* trigonal Cu$_2$Eu$_3$Mg$_2$P$_4$ (space group P$\bar{3}$m1, trigonal): MACE-MPA-0 (machine-learned potential) bulk modulus B$_0$ 66 GPa
* cubic NTi (space group Pm$\bar{3}$m, cubic): HSE06 volume 11.5 A^3/atom; vs measured: NTi (Fm-3m): volume = 9.51 Å³/atom (diffraction)
* monoclinic CuNb$_2$ (space group P2$_1$/m, monoclinic): PBEsol volume 15.5 A^3/atom
* tetragonal Se$_2$Si (space group P4$_1$2$_1$2, tetragonal): OFR2 density of states within about 0.4 eV of the Fermi energy 0.195 states/eV per atom
* hexagonal AlCHfTa (space group P$\bar{6}$m2, hexagonal), on the lattice of TiTaAlC: SCAN+rVV10 density of states within about 0.2 eV of the Fermi energy 0.290 states/eV per atom
* cubic PtRhSi (space group F$\bar{4}$3m, cubic): TM volume 14.7 A^3/atom
* monoclinic Cd$_2$HfO$_4$ (space group C2/m, monoclinic): HSE06 lowest zone-centre optic mode frequency (negative when imaginary) 66.13 cm⁻¹
* NbV5Ir2 (space group P-4m2): HSE06 v$_L$ (polycrystal) 6.423 km/s, polycrystalline transverse sound velocity 3.577 km/s, θ$_D$^el 493.2 K
* tetragonal MgMoTi$_2$ (space group P4/mmm, tetragonal): LAK volume 18.3 A^3/atom
* monoclinic Br$_3$MgPZn$_2$ (space group Pm, monoclinic): PBEsol heat of formation -0.89 eV/atom
* CaMgAgAuZn (space group C2221): r2SCAN ρ 6.826 g cm⁻³, average nearest-neighbor distance ⟨d$_{NN}$⟩ 2.794 angstrom, a 5.845 angstrom, lattice parameter b 12.43 angstrom, unit cell dimension c 5.823 angstrom, average distance from Au to its 5 nearest neighbors 2.698 angstrom
* rutile GeO2 (space group P42/mnm), +1.6% uniaxial strain along [001]: HSE06 computed lowest direct band-gap energy E$_{dir}$ 3.506 eV; vs measured: unstrained GeO2 (rutile, P42/mnm): band gap = 4.68 eV
* tetragonal BiO$_4$Sb (space group I4$_1$/a, tetragonal), on the lattice of BiVO4: r2SCAN computed lowest direct band-gap energy E$_{dir}$ 2.957 eV
* monoclinic Br$_4$InNa$_2$Tl (space group P2/m, monoclinic): PBEsol polycrystalline transverse sound velocity 1.355 km/s, θ$_D$^el 144.7 K
* cubic BiCdLi (space group F$\bar{4}$3m, cubic): LDA v$_L$ (polycrystal) 3.026 km/s, polycrystalline transverse sound velocity 1.605 km/s, θ$_D$^el 182.2 K
* orthorhombic GaPSc$_2$ (space group Cmcm, orthorhombic), +0.5% biaxial strain in the (001) plane: MACE-MPA-0 (machine-learned potential) volume 19.8 A^3/atom
* orthorhombic AlMo$_2$Rh (space group Cmmm, orthorhombic), on the lattice of Mo2IrRh: SCAN density of states within about 0.2 eV of the Fermi energy 0.665 states/eV per atom, ⟨v$_F$⟩ 3.989 10⁵ m/s
* ordered SrCdSi$_{0.5}$Ge$_{0.5}$ (space group P4mm, no. 99), on the lattice of Sr2Mg2SiGe: mBEEF computed band gap 0.00 eV
* tetragonal MgNiSc (space group I4mm, tetragonal): PET-OMat-S (machine-learned potential) (remark: without LO-TO splitting) top zone-centre optical mode 290 cm⁻¹
* Ta3Mg (space group P4/mmm): PET-OMAD-S (machine-learned potential) Voigt–Reuss–Hill shear modulus 53.25 GPa, polycrystalline Young's modulus (Hill) 138.3 GPa, elastic constant C$_{11}$ 170.9 GPa, elastic constant C$_{12}$ 116.3 GPa, elastic constant C$_{13}$ 88.73 GPa, elastic constant C$_{33}$ 128.0 GPa
* monoclinic InN$_6$ScW$_2$ (space group Pm, monoclinic), -2% biaxial strain in the (100) plane: SevenNet-0 (machine-learned potential) energy difference ΔE with respect to the unstrained lattice 4.636 meV per atom, mean in-plane stress (negative in compression) -2.594 GPa
* trigonal Co$_4$FePd (space group P3m1, trigonal): r2SCAN net magnetization 1.74 μB per atom
* rhombohedral AlGa$_3$P$_4$ (space group R3m, rhombohedral), -0.8% uniaxial strain along [0001]: GFN1-xTB (tight binding) volume 22.1 A^3/atom
* rhombohedral Cl$_6$CsSb (space group R$\bar{3}$, rhombohedral), +2.4% biaxial strain in the (0001) plane: PBEsol energy difference ΔE with respect to the unstrained lattice 1.252 meV per atom, mean in-plane stress (negative in compression) 0.254 GPa